compound & space group & case & functional & remark & result & experiment \\
\hline
Si$_2$GeN$_4$ & P2$_1$/m & - & MACE-MPA-0 (machine-learned potential) & - & ΔH$_f$ -0.81 eV atom⁻¹ & - \\
YAlO$_3$ (yttrium orthoaluminate) & Imma & -1.5% [100] uniaxial strain & GLLB-SC & - & electron effective mass m* 0.81 m_0 & - \\
Li2TaPO6 & P4/m & - & PET-OMat-S (machine-learned potential) & - & incompressibility 181 GPa & - \\
berlinite AlPO4 & P3121 & - & r2SCAN & doubtful: it includes the strain energy of another functional's geometry & ΔH$_f$ -2.85 eV atom⁻¹ & formation enthalpy -1734 kJ/mol, or -2.995 eV/atom (298.15 K, HF solution calorimetry of Juza et al.) \\